When pyrargyrite (silver thioantimonite) is calculated with r²SCAN, the energy of formation is -0.21 eV/atom. In experiments on it, the formation enthalpy is -141 kJ/mol (powder, 298 K, EMF with solid electrolyte).
We ran r2SCAN+U+rVV10 on MnNaCl₄ (space group No. 14) and found that its density is 2.63 g/cm³ and its energy above competing phases is 19 meV/atom.
When PtFeGe₂ (space group No. 11) is calculated with r²SCAN, the magnetisation μ0M in r2SCAN is 0.00 T.
When Tl2HgS2 (space group Ibam) (no spin) is calculated with r2SCAN+rVV10, the energy of formation is -0.25 eV/atom.
We ran r²SCAN on Cr₂NiSe₄ (space group No. 12) and found that its volume is 19.1 Å³/atom.
When Nd₂Li₂Si₃ (space group No. 63) is calculated with PBE, the volume is 19.9 Å³/atom.
We ran r²SCAN on VRhLiO₄ (space group No. 74) and found that its energy of formation is -1.96 eV/atom.
When Be2B (space group P-62m) is calculated with PBE, the volume is 7.2 Å³/atom. When Be2B (Fm-3m) is measured, the volume is 8.49 Å³/atom (diffraction).
We ran PBE on Ba₂CsI₅ (space group No. 63) and found that its net moment is 0.00 μB/atom.
We ran PBE+U linear response, mean field on Mn₅K₂O₁₀ (space group No. 12) (transition: Curie) and found that its mean-field Curie temperature by linear response is 244 K.
We ran r2SCAN+U on Fe₆Ba₂O₁₁ (space group No. 146) and found that its largest atomic moment is 4.01 μB, its magnetisation is 0.00 T and its lead of parallel spins over the best other order is -245 meV per magnetic atom.
We ran r2SCAN+U on K₂Mn₃V₂O₁₁C (space group No. 176) and found that its density is 3.38 g/cm³ and its energy above competing phases is -32 meV/atom.
When Na2FeTeO6 (space group C2) is calculated with r2SCAN+U (remark: the magnetic order is undecided), the net moment is 0.40 μB/atom.
We ran HSE06 on YAgTe₂ (space group No. 113) and found that its theoretical band gap is 1.49 eV.
When SnMnPd₂ (space group No. 225) is calculated with r²SCAN, the density is 9.84 g/cm³, the cohesive energy is 4.20 eV/atom and the states at Fermi level is 0.376 per eV per atom.
When NaSnSb (space group P63mc) is calculated with HSE06, the net moment is 0.00 μB/atom.
When fluoroperovskite CaTlF₃ is calculated with HSE06, the energy of formation is -3.12 eV/atom.
When ZrAg₇F₁₅ (space group No. 160) is calculated with r²SCAN, the density is 5.62 g/cm³, the energy above competing phases is 14 meV/atom, the cohesive energy is 3.57 eV/atom and the states at Fermi level is 0.30 per eV per atom.
We ran r²SCAN on CsBH₄S₄ (space group No. 9) and found that its energy above competing phases is -14 meV/atom.
We ran HSE06 on Ca₃Na₂Sb₄ (space group No. 14) and found that its theoretical least direct gap is 1.20 eV.
We ran PBE on AuCaF₇ (space group No. 2) (species: F2) and found that its energy to give off F2 is 1.00 eV per molecule and its mass that the first step gives off as F2 is 10.3 %.
When BiSrBa (space group No. 139) is calculated with r²SCAN, the energy of formation is -1.01 eV/atom.
When Cu₂SrO₃ (space group No. 65) is calculated with r2SCAN+rVV10, the density is 5.60 g/cm³, the energy above competing phases is 12 meV/atom and the cohesive energy is 4.71 eV/atom.
When Ti₂Na₅Cl₁₂ (space group No. 147) is calculated with r2SCAN+rVV10 (remark: the magnetic order is undecided), the largest atomic moment is 0.42 μB, the magnetisation is 0.00 T, the size of the spin polarisation at Fermi level is 0.0 % and the lead of parallel spins over the best other order is -1 meV per magnetic atom.
When NaH3F4 (space group R-3) is calculated with HSE06, the theoretical least direct gap is 10.01 eV.
We ran r2SCAN+U+rVV10 on MoS₂Br₃ (space group No. 2) and found that its density is 4.32 g/cm³ and its energy above competing phases is 199 meV/atom.
We ran the free ion's multiplets on Eu3(PO4)2 (space group R-3m) and found that its free f ion's effective moment at 300 K is 7.9 μB.
We ran HSE06 on Cs2LiAlF6 (space group Fm-3m) and found that its theoretical least direct gap is 9.28 eV, its density is 4.41 g/cm³ and its energy above competing phases is 91 meV/atom.
When TaRuNa₂O₆ (space group No. 14) (element: Ru) is calculated with PBEsol+U+V (U and V by linear response), the band gap by PBEsol+U+V is 1.23 eV.
We ran r2SCAN+rVV10 on chenite Pb₄CuS₂O₁₄H₆ and found that its volume is 11.9 Å³/atom. Measurements on it find a volume of 12.11 Å³/atom (diffraction).
We ran LDA against the same mixture on YLaGe₃ (space group No. 20) (compare: mixture) and found that its energy in LDA above the mixture of its competing phases is 52 meV per atom.
We ran r²SCAN on NaSH (sodium hydrogen sulfide) (space group No. 160) and found that its energy of formation is -0.81 eV/atom. Experimentally, NaSH (trigonal, R-3m) has a formation enthalpy of -236 kJ/mol, or -0.815 eV/atom (298 K).